First-principles data

Zn₃TeO₂ [No. 36] / DFT-r2SCAN / cell volume per atom 15.8 Å^3/atom
BaCoPtP₂ [No. 119] / DFT-r2SCAN / N(E) within ~0.2 eV of EF 0.556 states/eV per atom / degree of spin polarisation around EF 17.36 % / largest local magnetic moment (spin contribution) 1.397 μ_B
ZnHg₃Te₄ [No. 160], at the lattice parameters of ZnCd₃Te₄ / DFT-HSE06 / calculated VBM–CBM gap 0.28 eV
CsInCl₃ [No. 225] / B1WC / calculated VBM–CBM gap 2.06 eV; vs lab value: CsInCl3 (charge-ordered distorted double perovskite, I4/m): optical gap = 3.0 eV (300 K, optical absorbance)
Ta₂NbW₃C₃ [No. 156] / DFT-r2SCAN / calculated VBM–CBM gap 0.00 eV
Ti2Ni2InSb [I-42d] / HISS / cell volume per atom 16.7 Å^3/atom
GeAs2S2Te2 [R3m] / rVV10 / heat of formation -0.10 eV atom⁻¹
MgTiGa6 [P4/mmm] / MACE-MPA-0 (machine-learned potential) / bulk modulus 73 GPa
Zn₃PCl₃ [No. 6] / r²SCAN+SOC / heat of formation -0.99 eV atom⁻¹
TaW3 [Immm] / PET-OMAD-S (machine-learned potential) / G_VRH 100.7 GPa / Young's modulus E in the Hill approximation 268.0 GPa / Poisson's ratio νH in the Hill approximation 0.331 / vL (polycrystal) 4.596 km s⁻¹ / polycrystalline transverse sound velocity 2.311 km s⁻¹ / Debye characteristic temperature from elastic data 305.4 K
Pt5Zn [P4/mmm] / DFT-r2SCAN / cell volume per atom 14.9 Å^3/atom
312 MAX phase Ti₃C₂Ge, biaxially strained by -1.6% in the (0001) plane / DFT-PBEsol / N(E) within ~0.4 eV of EF 0.313 states/eV per atom / elastic strain energy 8.387 meV atom⁻¹ / mean in-plane stress σ∥ (positive = tensile) -7.047 GPa
Ni₂PtAg₃Bi₆ [No. 148], biaxially strained by -1% in the (0001) plane / DFT-PBEsol / lowest optical phonon frequency at Γ (imaginary shown as negative) 54.39 cm^-1
CdHg₅Se₂Te₄ [No. 5] / r²SCAN+D3(BJ)-ATM / ΔE_mix vs. I-4m2 Hg₃SeTe₂ and I-4m2 Cd₃SeTe₂ -1.410 meV atom⁻¹
InAl₃Sb₄ [No. 139] / PET-MAD-S 1.6 (machine-learned potential) / cell volume per atom 24.7 Å^3/atom
LaMnCoP2 [I-4m2], on the lattice of SrMnCoP2 / PBEsol+DMFT / calculated VBM–CBM gap 0.00 eV
Ni4MgSb [C2/m], on the lattice of Ni4ZnSb / PBEsol+DMFT / largest screened d-shell local moment in the paramagnetic phase 0.103 μ_B / max. instantaneous d moment 0.934 μ_B / ratio of the quasiparticle effective mass to the band mass 1.435
AlGaS₂Te [No. 9] / DFT-PBEsol / average high-frequency dielectric constant 6.439 / mean long-wavelength refractive index 2.538
CaRu₂Ge₂ [No. 139] / optB88-vdW / calculated VBM–CBM gap 0.00 eV
Ta₂Ti₃Ir [No. 166] / LDA (VWN) / N(E) within ~0.2 eV of EF 0.925 states/eV per atom
Pt₅Au [No. 123], biaxially strained by +1.2% in the (001) plane / DFT-PBEsol / cell volume per atom 15.4 Å^3/atom
PbO₂ [No. 141], biaxially strained by +1.5% in the (100) plane / DFT-HSE06 / calculated direct band gap 1.139 eV
Sc₂AsSe [No. 123] / DFT-PBEsol / cell volume per atom 19.7 Å^3/atom
ScBiO₄ [No. 15] / DFT-HSE06 / cell volume per atom 11.9 Å^3/atom
BeZnGe₂N₄ [No. 82] / DFT-PBEsol / Debye characteristic temperature from elastic data 697.1 K
Sr₃AlO [No. 221] / PET-OMAD-S (machine-learned potential) / vL (polycrystal) 4.585 km s⁻¹ / polycrystalline transverse sound velocity 2.759 km s⁻¹ / Debye characteristic temperature from elastic data 304.4 K
CaAl₂Te₄ [No. 125] / DFT-r2SCAN / cell volume per atom 32.0 Å^3/atom
ZnAgIn₂Al₆ [No. 38] / DFT-r2SCAN / cell volume per atom 19.4 Å^3/atom
cristobalite-type AlPO₄ [No. 82], +2.25% [100] uniaxial strain, lateral dimensions fixed / DFT-PBEsol / elastic strain energy 1.182 meV atom⁻¹ / axial stress under uniaxial loading (tensile positive) 1.499 GPa
NbWB2 [Amm2] / PBEsol+DMFT / largest screened d-shell local moment in the paramagnetic phase 0.084 μ_B / max. instantaneous d moment 1.677 μ_B / ratio of the quasiparticle effective mass to the band mass 1.032
FePd₂Pt [No. 69] / DFT-r2SCAN / N(E) within ~0.4 eV of EF 0.770 states/eV per atom / degree of spin polarisation around EF -35.08 % / largest normal-mode wavenumber at the simulation cell's Brillouin-zone center 224.4 cm^-1 / largest local magnetic moment (spin contribution) 3.527 μ_B
Ba₂TiS₂Te₂ [No. 139] / AM05 (remark: doubtful: it includes the strain energy of another functional's geometry) / heat of formation -1.70 eV atom⁻¹